We ran DFT (LDA) on the U-Ga compound UGa3 (P4/mmm) (remark: not the ground state) and found that its calculated band gap is 0.00 eV. As measured, UGa3 (Pm-3m) has a band gap of 0 eV (a metal, no gap).
When C8H10N2O6 (P1) (at 4.5 gigapascals) is calculated with GW (G0W0@HSE06), the calculated band gap is 5.32 eV.
We ran DFT-HSE06 on Mg2Hg4SSe5 (P3m1) (-1% biaxial strain in the (0001) plane) and found that its calculated band gap is 0.44 eV.
We ran DFT-PBEsol on bcc Mo (-1.2% axial strain in the [001] direction) and found that its calculated band gap is 0.00 eV. In experiments on unstrained Mo (Im-3m), the band gap is 0 eV (a metal, no gap).
We ran DFT-HSE06 on NbCu4 (I4/m) and found that its calculated band gap is 0.00 eV.
We ran DFT-HSE06 on SrZrN2 (I-42d) (at 3 GPa) and found that its calculated band gap is 3.29 eV.
When lithium tin fluoride (Li2SnF6) (P321) is calculated with GW (G0W0@PBEsol), the calculated band gap is 9.63 eV.
We ran optB88-vdW on the Ag-Al compound Ag7Al (Fmmm) and found that its calculated band gap is 0.00 eV.
We ran PBE0@PBE on a sheet of InSe (+1.6% uniaxial strain along a shortest lattice vector, other dimensions held) and found that its calculated band gap is 2.70 eV.
We ran rSCAN on FeSi-type RuSi (P213) (+1.5% biaxial strain in the (111) plane, other dimensions held) and found that its calculated band gap is 0.26 eV. Experimentally, unstrained RuSi (P213) has a band gap of 0.26 eV (electrical transport).
We ran HSE06@PBE on YGaN2 (C2/m) and found that its calculated band gap is 2.74 eV.
When Ti5In4Ga (P4/mmm) (+3% uniaxial strain along [110], other dimensions held) is calculated with DFT-PBEsol, the calculated band gap is 0.00 eV.
When Sn7Ge7Si2 (P3m1) (-3% biaxial strain in the (10-10) plane) is calculated with MS2, the calculated band gap is 0.00 eV.
When C6H7FO3 (P1) (at 2 gigapascals) is calculated with HSE06+D3, the calculated band gap is 6.81 eV.
We ran HSE03 on C14H14N4O6 (P-1) and found that its calculated band gap is 3.21 eV.
We ran rev-vdW-DF2 on HfZrSnS3Se3 (Cm) and found that its calculated band gap is 0.28 eV.
When the Fe-Al compound Fe5Al3 (Im-3m) (+2% equibiaxial strain in (001)) is calculated with HSEsol, the calculated band gap is 0.00 eV.
When Mo3IrPtAl3 (R3) is calculated with DFT-HSE06, the calculated band gap is 0.00 eV.
We ran HISS+SOC on PbCd2SSe2 (Imm2) and found that its calculated band gap is 1.72 eV.
We ran DFT-HSE06 on the Nb-Ag compound NbAg3 (P4/nmm) (-1.5% [001] uniaxial strain, lateral dimensions fixed) and found that its calculated band gap is 0.00 eV.
We ran N12-SX on indium rhodium fluoride (InRhF6) (R-3) and found that its calculated band gap is 3.94 eV.
We ran DFT-HSE06 on FeSi2 (Cmce) (+1.5% biaxial strain in the (100) plane) and found that its calculated band gap is 1.60 eV. Measurements on unstrained FeSi2 (β, Cmce) find a band gap of 0.85 eV (direct, approximate).
When the V-Mn compound VMn3 (Pm-3m) is calculated with rSCAN, the calculated band gap is 0.00 eV.
We ran DFT (LDA) on barium calcium sulfide (BaCa3S4) (Cmmm) and found that its calculated band gap is 1.98 eV.
When Ba2PbTe3 (P-3m1) is calculated with mBEEF, the calculated band gap is 2.11 eV.
We ran DFT-HSE06 on SmOF (P4/nmm) (remark: doubtful) and found that its calculated band gap is 3.81 eV.
When zinc tin oxide (Zn3SnO) (Pm-3m) is calculated with AM05, the calculated band gap is 0.00 eV.
We ran DFT-r2SCAN on Sn2GeTeSe3 (P1) and found that its calculated band gap is 0.00 eV.
We ran DFT (LDA) on YGe2TaO8 (I-4m2) (+3% axial strain in the [001] direction) and found that its calculated band gap is 3.24 eV.
We ran mTASK on magnesium cadmium selenide (Mg2Cd5Se7) (R3m) and found that its calculated band gap is 2.64 eV.
We ran PBEsol+DMFT on FeRhNi4 (Amm2) (-1% biaxial strain in the (001) plane) and found that its calculated band gap is 0.00 eV.
We ran GLLB-SC on BaSrIn4O8 (Pm) (at 8 GPa) and found that its calculated band gap is 4.51 eV.